Calculated properties

Within r2SCAN meta-GGA, Al4Pt5Rh2Zr [I4/mmm] is found to have an energy of formation of -1.10 eV/atom. PdCr4 [I4/m] was studied in r2SCAN+rVV10, where its density equals 7.57 g/cm³, its energy above competing phases equals 111 meV/atom, its cohesive energy equals 3.83 eV/atom and its states at Fermi level equals 0.50 per eV per atom. In the lab, Ba2As (I4/mmm) shows a volume of 38.07 Å³/atom (diffraction). Within r2SCAN meta-GGA, Ba2As [I41/amd] is found to have a volume of 51.0 Å³/atom. Within r2SCAN+rVV10, Mg2TiCN4 [C2/m] is found to have a volume of 9.9 Å³/atom. Within r2SCAN meta-GGA, Co3Fe5 [P4/mbm] is found to have an energy of formation of -0.18 eV/atom. AlCdSiAs3 [C2221] was studied in HSE06 hybrid DFT, where its energy of formation equals -0.31 eV/atom. Measurements on LaCoO3 (Pm-3m) find a volume of 11.15 Å³/atom (diffraction). Within r2SCAN+U, LaCoO3 [R-3c] is found to have a volume of 11.2 Å³/atom. Within r2SCAN meta-GGA, GeTcO4 [C2/m] is found to have a largest atomic moment of 1.26 μB, a magnetisation of 0.00 T and a lead of parallel spins over the best other order of -167 meV per magnetic atom.